Computed values

Calculations on CaLu2HfO6 (space group P21, monoclinic) with r2SCANh yield a calculated electronic band gap of 6.42 eV. With DFT-HSE06, we obtain for rhenium(V) chloride (space group C2221, orthorhombic) a calculated electronic band gap of 0.65 eV. With DD-r2SCANH with spin-orbit coupling, we obtain for InPaF6 (space group Cmme, orthorhombic) a calculated electronic band gap of 4.05 eV. Measurements on Lu2S3 (R-3c) find a band gap of 3.44 eV (295 K, optical absorption edge). Calculations on corundum-type lutetium(III) sulfide with DFT-HSE06 yield a calculated electronic band gap of 3.53 eV. With r2SCAN+rVV10, we obtain for Mn5As2Te2 (space group P-3m1, trigonal) a calculated electronic band gap of 0.23 eV. As measured, Cu2GeSe3 (Imm2) has a band gap of 0.78 eV (direct). With DFT-r2SCAN, we obtain for copper germanium selenide (space group R3, rhombohedral) a calculated electronic band gap of 0.00 eV. Calculations on K3(B12H12)Cl (space group R-3m) with DFT-r2SCAN yield a calculated electronic band gap of 5.71 eV. With DFT-r2SCAN, we obtain for U2Si (space group Pnma, orthorhombic) a calculated electronic band gap of 0.00 eV.